Computed values

Formula, Space group, Case, Functional, Remark, Volume per atom [Å³ per atom], observed
graphite (C), P63/mmc, uniaxially strained by -4.5% along [11-20], GFN1-xTB (tight binding), -, 8, unstrained C (P63/mmc): volume = 8.82 Å³/atom (diffraction)
CsCl-type LiAg, Pm-3m, +1% biaxial strain in the (110) plane, r2SCAN, -, 16, unstrained LiAg (Pm-3m): volume = 15.90 Å³/atom (diffraction)
SnSi3, P-4m2, uniaxially strained by -1.6% along [100], PBEsol, -, 23, -
rock salt SrTe, -, -, LDA, -, 35, -
rock salt CaO, -, -, rev-vdW-DF2, -, 14, volume = 13.91 Å³/atom (diffraction)
4H-Ag, P63/mmc, P63/mmc starting geometry, SCC-DFTB (tight binding), -, 19, volume = 18.04 Å³/atom (diffraction)
Al2PAs, R-3m, -, MACE-MPA-0 (machine-learned potential), -, 17, -
β-MgPd3, -, -, PBEsol, -, 15, -
rock-salt TiC, Fm-3m, -, WC, -, 10, volume = 10.13 Å³/atom (diffraction)
cubic AlAs, -, (110) in-plane biaxial strain of +1.5%, GFN1-xTB (tight binding), -, 22, unstrained AlAs (F-43m): volume = 22.67 Å³/atom (diffraction)
Mo2ZrCN2, P3m1, -, PBEsol, -, 11, -
TiAl, P-3m1, 2 + 2 superlattice, EAM (force field), doubtful: it relaxed to a cell whose proportions differ from the given one's by over 8%, 18, -
cubic CdSe, F-43m, -, PBE, -, 29, CdSe (P63mc): volume = 28.05 Å³/atom (diffraction)
Ga2AlN3, I-4m2, -, r2SCAN, -, 11, -
AlB2N3, I-4m2, -, MACE-MPA-0+D3(BJ) (machine-learned potential), -, 7, -
hexagonal ZnTe, P63mc, -, PET-OMAD-S (machine-learned potential), -, 28, volume = 27.59 Å³/atom (diffraction)